[GGA-PBE] Zr3SrBa2O9 [P-3m1]: atomic volume = 15.0 Å^3/atom
[MACE-MPA-0 (machine-learned potential)] ZnMg5O6 [C2/m], (100)-oriented surface, 6.3 Å film: E_surf = 0.78 J m-2
[DFT-LDA] AlGaNAs [P3m1], (11-20)-oriented surface, 5.3 Å film: EA = 4.33 eV
[GGA-PBEsol] CoRuSi2 [P4/mmm], (110)-oriented surface, 4.1 Å film: work function φ = 5.07 eV
[GGA-PBE] hafnium titanate [Pmma], (100)-oriented surface, 7.8 Å film: EA = 4.28 eV
[GGA-PBE] rhombohedral lanthanum aluminate, neutral La vacancy (V_{La}), 40-atom cell (remark: doubtful: the moment doesn't fit the electron count, so bands are partly filled on this k-mesh): theoretical widest band gap in the vicinity of the Fermi level = 4.020 eV, theoretical E_LUMO − E_HOMO = 0.000 eV [experiment: undoped LaAlO3 (R-3c): band gap = 5.6 eV (single crystal, optical measurement)]
[GGA-PBEsol] SnSi2Ge [Fmm2]: average distance between Ge and its 4 nearest neighbours = 2.506 angstrom
[PBEsol+D3] Zn2CdO3 [P3m1], (11-20)-oriented surface, 8.4 Å film: EA = 4.75 eV
[GGA-PBEsol] CeNi2GaAs [Fmm2]: unit cell dimension a = 5.748 angstrom, lattice parameter b = 5.752 angstrom, unit-cell edge length c = 9.702 angstrom, density ρ = 8.328 g/cc, average nearest-neighbor distance = 2.498 angstrom, average distance between As and its 5 nearest neighbours = 2.374 angstrom
[DFT-LDA] InN [F-43m]: atomic volume = 15.3 Å^3/atom [experiment: InN (P63mc): volume = 15.39 Å³/atom (diffraction)]
[r²SCAN] Cu2Ni [Immm], (010)-oriented surface, 3.5 Å film: theoretical E_g = 0.00 eV
[GGA-PBEsol] δ′-NbN [P63/mmc], O substituting for N, 1 in 18: average DOS within approximately ±0.4 eV of the Fermi level = 0.189 states/eV per atom
[r²SCAN] CdZn3S2SeTe [Cm]: harmonic average of the effective mass of holes over crystal directions = 0.333 m0, mixing energy relative to Cd4S2SeTe and Zn4S2SeTe in the Pm structure = 17.60 meV per atom
[r²SCAN+D3(BJ)-ATM] ZnScSi [P-6m2], substitutional Ti impurity at the Sc site (Ti_{Sc}), 25% Ti: average DOS within approximately ±0.4 eV of the Fermi level = 0.384 states/eV per atom
[GGA-PBEsol] Al2PSb [P3m1], (11-20)-oriented surface, 18.4 Å film: EA = 4.00 eV
[SevenNet-0 (machine-learned potential)] Sn4Pb2Se3Te3 [P2/m]: E_form = -0.42 eV per atom